Computed values

CuPt-ordered Ga2PAs (space group R3m), (11-20) surface, 7.8 Å film / DFT-PBEsol / E_vac − E_VBM: 5.15 eV
orthorhombic KAuS (space group Cmcm, no. 63), (100) surface, 15.7 Å thick / WC / E_vac − E_VBM: 4.29 eV
orthorhombic MgSiN2 (space group Pna21, no. 33), (100) surface, 13.3 Å thick / PW91 / E_vac − E_VBM: 4.82 eV
trigonal Zn3SSeTe (space group P3m1, no. 156), (11-20) surface, 8.2 Å thick / DFT-PBE / E_vac − E_VBM: 5.54 eV
trigonal HfZr2S6 (space group P-3m1, no. 164), (11-20) surface, 4.7 Å thick / DFT-r2SCAN / E_vac − E_VBM: 5.41 eV
trigonal ordered In0.5Ga0.5Sb (space group P3m1, no. 156), (11-20) surface, 9.1 Å thick / DFT-r2SCAN / E_vac − E_VBM: 4.97 eV
Li3Bi (space group P63/mmc), (0001) surface, 8.5 Å film / PBE+D3(BJ) / E_vac − E_VBM: 2.78 eV; vs measured: Li3Bi (Fm-3m): ionisation energy 3.6 eV (photoemissive threshold)
GeCrTe3 (space group R-3), sheet, 1 layer / DFT-HSE06 / E_vac − E_VBM: 5.16 eV
orthorhombic ordered Sc0.6In0.4N (space group Immm, no. 71), (010) surface, 4.5 Å thick / rev-vdW-DF2 / E_vac − E_VBM: 4.21 eV
rhombohedral Zn5SSe2Te2 (space group R3m, no. 160), (11-20) surface, 8.3 Å thick / DFT-PBE / E_vac − E_VBM: 5.51 eV
monoclinic ordered Hf0.5Ti0.5S2 (space group P2/m, no. 10), atomically thin sheet, 2 ML / PBE+D3(BJ) / E_vac − E_VBM: 6.00 eV
tetragonal Ba2S3 (space group I41md, no. 109), (110) surface, 4.2 Å thick / DFT-HSE06 / E_vac − E_VBM: 4.84 eV
KMo3Te3 (space group P63/m), (0001) surface, 9.1 Å film / DFT-PBE / E_vac − E_VBM: 4.18 eV
trigonal Zn3Si2GeN6 (space group P31m, no. 157), (10-10) surface, 14.0 Å thick / DFT (LDA) / E_vac − E_VBM: 5.38 eV
tungstenite (WS2) (space group P63/mmc, no. 194), atomically thin sheet, 2 ML / DFT (LDA) / E_vac − E_VBM: 5.58 eV; vs measured: WS2 (R3m): ionisation energy 5.74 eV (film, 1 layer)
trigonal Cd3SeTe2 (space group P3m1, no. 156), (11-20) surface, 8.9 Å thick / DFT-HSE06 / E_vac − E_VBM: 5.85 eV